Q: What does r2SCAN+D3(BJ) give for dicalcium silicide (Fm-3m) (+4.5% axial strain along [001] at fixed cross-section)?
A: The calculated direct band gap is 0.678 eV.
Experimentally, unstrained Ca2Si (Pnma) has a band gap of 0.9 eV (298 K, from conductivity slope or optical absorption edge, not stated which).

Q: What does r2SCAN+rVV10 give for Cd2STe (Pmn21)?
A: The calculated direct band gap is 0.826 eV.

Task: estimate the r2SCAN+rVV10 result for Ge2As2Te5 (P-3m1).
Answer: calculated direct band gap 0.414 eV

Task: estimate the PBE0-1/3 result for Al5P2Sb3 (R3m).
Answer: calculated direct band gap 2.194 eV

Task: estimate the DD-r2SCANH result for BSe (R-3m) (+1.6% biaxial strain in the (0001) plane, other dimensions held) (remark: doubtful: a control may not isolate what it is meant to, or may not be quite as described).
Answer: calculated direct band gap 3.841 eV

Task: estimate the DFT-PBEsol result for Al3B2NP4 (R3m) (keeping the Ga3B2NP4 lattice) (remark: doubtful: the gap is so narrow that the bands may be crossed or inverted).
Answer: calculated direct band gap 0.058 eV

Task: estimate the QSGW result for RbZnSb (P-6m2).
Answer: calculated direct band gap 1.614 eV

Task: estimate the DD-r2SCANH result for InAlN2 (Pmn21) (uniaxial strain ε = -1.6% along [010]).
Answer: calculated direct band gap 2.635 eV
Experimentally, Al0.5In0.5N (alloy, wurtzite, P63mc) has an optical gap of 2.56 eV (film, sputtered on sapphire, degenerate n-type 10^20-10^21 cm-3, Burstein-Moss shifted).

Task: estimate the hybrid DFT (HSE06) result for ZrCoAs (F-43m) (biaxial ε_∥ = +2.4%, (001) plane).
Answer: calculated direct band gap 2.390 eV, total energy per atom referenced to zero strain 18.40 meV per atom and average of the two in-plane principal stresses (tension taken as positive) 7.559 GPa

Q: What does DFT (LDA) give for GaAl3Sb3As (Pmm2)?
A: The calculated direct band gap is 0.425 eV.

Task: estimate the hybrid DFT (HSE06) result for CaPdO3 (P6322).
Answer: calculated direct band gap 3.663 eV

Task: estimate the PBE0 result for CdZn5Se6 (P3m1) (keeping the MgZn5Se6 lattice).
Answer: calculated direct band gap 2.727 eV
Measurements on unstrained CdZn5Se6 (alloy, F-43m) find a band gap of 2.43 eV (295 K, free-exciton photoluminescence).

Task: estimate the DD-PBE0 result for BaCaPF (P4/nmm).
Answer: calculated direct band gap 3.020 eV

Q: What does hybrid DFT (HSE06) give for RbCsSe (P4/nmm)?
A: The calculated direct band gap is 2.511 eV.

Task: estimate the GW (G0W0@PBEsol) result for YGaN2 (P-4m2).
Answer: calculated direct band gap 2.549 eV

Q: What does vdW-DF-cx give for CaHg2ZnS4 (P3m1)?
A: The calculated direct band gap is 0.332 eV.

Task: estimate the DFT (r2SCAN) result for PbSnSSe (R3m) (remark: doubtful: the gap is so narrow that the bands may be crossed or inverted).
Answer: calculated direct band gap 0.125 eV

Q: What does hybrid DFT (HSE06) give for Al5As4Sb (I-4) (uniaxial strain ε = -0.8% along [001])?
A: The calculated direct band gap is 2.442 eV.

Task: estimate the r2SCAN0 result for ScGaAl2N4 (P3m1).
Answer: calculated direct band gap 5.329 eV

Q: What does hybrid DFT (HSE06) give for Ba4Li3AgAs4 (Imm2) (keeping the Ba4Li3AgP4 lattice)?
A: The calculated direct band gap is 1.365 eV.

Task: estimate the AM05 result for MgSiPBi (I212121).
Answer: calculated direct band gap 0.158 eV

Task: estimate the rVV10 result for In5GaSe3S3 (P3m1) (remark: doubtful: the gap is so narrow that the bands may be crossed or inverted).
Answer: calculated direct band gap 0.116 eV

Q: What does HISS give for Ca2Pb3O8 (C2/m) (P = 5 GPa)?
A: The calculated direct band gap is 3.470 eV.

Task: estimate the DFT (r2SCAN) result for Mg2AuGaS4 (I-42m).
Answer: calculated direct band gap 2.004 eV